Simulation summary

Crystal & Symmetry & System & Method & Remark & Result & experimental value \\
\hline
CsRbAgSb & P21/m & - & SevenNet-0+D3(BJ) (machine-learned potential) & doubtful: it relaxed to a cell whose proportions differ from the given one's by over 8% & V/N 38 Å³ per atom & - \\
InAl2P3 & I-4m2 & +2% biaxial strain in the (001) plane, other dimensions held & DD-PBE0 & - & computed electronic band gap 2.2 eV & - \\
Au4Ag & I4/mmm & - & EAM (force field) & - & elastic tensor component C44 44.78 GPa; polycrystalline Poisson's ratio ν (Hill average) 0.406; polycrystalline longitudinal sound velocity 3.278 km s⁻¹; transverse acoustic velocity v_T in polycrystalline form 1.302 km s⁻¹; Debye temperature from elastic constants 171.1 K & - \\
AlB2-type WB2 & - & - & LDA & - & V/N 9 Å³ per atom & volume = 8.03 Å³/atom (diffraction) \\
NbMo5 & Cmmm & - & r²SCAN & - & λ_e-ph 0.315; conduction-electron mean free path at 300 K 14.99 nm & - \\
ordered Cd0.5Hg0.5S0.25Se0.75 & P3m1 & - & PET-OMAD-S (machine-learned potential) & - & minimum optical phonon frequency ω_min at the Γ point (imaginary modes negative) 19.70 1/cm; orientation-averaged phonon thermal conductivity at 300 K 0.870 W m⁻¹ K⁻¹; in-plane (⊥ c) lattice thermal conductivity at 300 K 0.981 W m⁻¹ K⁻¹; κ_L along the c axis at 300 K 0.648 W m⁻¹ K⁻¹; mean κ_lat of the monoisotopic crystal at T = 300 K 0.877 W m⁻¹ K⁻¹ & - \\
TiPd3Zn2 & P4/mmm & - & GAM & - & computed electronic band gap 0.0 eV & - \\
ZrTiAgCu & P4mm & - & LDA & - & density of states within about 0.4 eV of the Fermi energy 0.636 states/eV per atom & - \\
InAl2SbAs2 & Cm & - & PET-OMat-S (machine-learned potential) & - & V/N 27 Å³ per atom & - \\
MoIr3Al2 & P4/mmm & - & HSE12s & - & density of states within about 0.4 eV of the Fermi energy 0.190 states/eV per atom & - \\
RbAlAsH & P3m1 & - & r²SCAN & - & V/N 23 Å³ per atom & - \\
AuAlS2 & R-3m & - & GGA-PBEsol & - & enthalpy of formation -0.7 eV/atom & - \\